Computed values

With r²SCAN, we obtain for tetragonal CdK2GeSe4 [I-42m] an energy of formation of -0.96 eV per atom.
Calculations on the neutral point defect Ti_Sc in rhombohedral Ti5Sc3N8 [R-3m] (vs. pure elements, 32 atoms/cell) with r²SCAN yield a defect formation energy of 0.60 eV.
In the lab, NbCo2Al (Fm-3m) shows an ordered moment of 0.67 μB (for Co). With r²SCAN, we obtain for Heusler NbCo2Al [Fm-3m] a density of states within about 0.4 eV of the Fermi level of 0.249 states/eV per atom, a spin polarisation near the Fermi level of 90.40 % and a largest spin moment on one atom of 1.181 μB.
Calculations on the point defect Bi_Ge in wurtzite-stannite HgCu2GeS4 (sublattice concentration 1/4) with r²SCAN+SOC (remark: doubtful: it includes the strain energy of another functional's geometry) yield a substitution energy of 1.71 eV.
With LDA, we obtain for the (010) surface of IrN2 [P21/c] (9.8 Å film) (remark: doubtful: it includes the strain energy of another functional's geometry) a surface energy of 2.99 J/m².
Calculations on a rhombohedral Ga4InN2As3(11-20) slab [R3m] (7.4-Å-thick slab) with HSEsol (remark: doubtful: it includes the strain energy of another functional's geometry) yield a surface energy of -0.03 J/m².
Calculations on the neutral point defect V_S in orthorhombic Sr3SSe2 [Immm] (vs. pure elements, 30 atoms/cell) with GGA-PBEsol yield a defect formation energy of 4.76 eV.
Calculations on the point defect Ge_Mn (next to 3 F and 3 S) in trigonal Mn3LiS4F2 [P-3m1] (sublattice concentration 1/9) with r²SCAN+rVV10 yield a lattice constant a of 3.413 Å, a lattice constant c of 15.96 Å, a mean distance from the doped site to its 6 nearest neighbours of 2.550 Å and a change in volume per atom of 1.855 %.
Calculations on Y3Ge2Si2 [P-1] with r²SCAN yield a volume of 21.2 Å³ per atom.
With HISS, we obtain for the (11-20) surface of NaFeO6I [P312] (7.5 Å film) a net moment of 0.44 μB per atom.
With PBEsol+DMFT, we obtain for an orthorhombic Mn2CrSrF8(010) slab [Cmmm] (11.1-Å-thick slab) (remark: not the ground state) a largest lasting moment of a d shell in the paramagnet of 4.926 μB and a largest instantaneous moment of a d shell of 4.933 μB.
With r²SCAN+SOC, we obtain for a monoclinic Sc4BBr3Cl2(010) slab [C2/m] (3.6-Å-thick slab) an ionization potential of 3.11 eV.
Calculations on monoclinic InPt2SrSb [P21/m] with r²SCAN yield an energy of formation of -0.87 eV per atom.
Calculations on the point defect W_V (site 3 of 3) in trigonal V10Si6C [P-31m] (sublattice concentration 1/20) with GGA-PBEsol yield a density of states within about 0.4 eV of the Fermi level of 0.695 states/eV per atom.
Calculations on a triclinic Al4GaCu7(001) slab [P-1] (12.6-Å-thick slab) with HSE06 (remark: doubtful: it includes the strain energy of another functional's geometry) yield a surface energy of 1.04 J/m².
With GGA-PBEsol, we obtain for a tetragonal GaRb4I5(100) slab [I4] (11.2-Å-thick slab) a surface energy of 0.11 J/m².
With GGA-PBEsol, we obtain for the point defect Cr_V in tetragonal PtV2Si2 [P4/mbm] (sublattice concentration 1/12) a substitution energy of 0.85 eV.
With DD-r²SCANH, we obtain for trigonal Zr2HfS4Se2 [P-3m1] a calculated widest gap near the Fermi level of 1.417 eV and a calculated gap between filled and empty levels of 1.417 eV.
Calculations on a tetragonal Nb5Te4(110) slab [I4/m] (14.5-Å-thick slab) with r²SCAN yield a density of states within about 0.2 eV of the Fermi level of 0.510 states/eV per atom.
Calculations on the point defect Bi_V in trigonal V2HfSr3O9 [P-3m1] (sublattice concentration 1/4) with r²SCAN yield a substitution energy of 5.92 eV.
Calculations on monoclinic Bi3Sn2Au4 [C2/m] with r²SCAN+SOC yield a density of states within about 0.2 eV of the Fermi level of 0.446 states/eV per atom.
With HSE06, we obtain for the neutral point defect V_F (site 4 of 6) in triclinic K2AsHF6 [P1] (vs. pure elements, 30 atoms/cell) a defect formation energy of 5.40 eV.
Calculations on a hexagonal CuNiLa2Ge2(11-20) slab [P-6m2] (4.2-Å-thick slab) with HISS+SOC yield a work function of 3.78 eV.
With HSE03, we obtain for tetragonal PdSrGe3 [I4mm] a density of states within about 0.4 eV of the Fermi level of 0.299 states/eV per atom.